First-principles data

HSE06@PBE gives monoclinic Al₆N₅P (space group Cm, no. 8) a calculated minimum vertical band gap of 1.577 eV. DFT (PBEsol) predicts that B1 CsCl (at 3 GPa) (remark: without LO-TO splitting) has an ω_max(Γ) of 137 cm-1. In the lab, CsCl (Pm-3m) shows a highest zone-centre phonon of 101 cm⁻¹ (film, far-infrared transmission).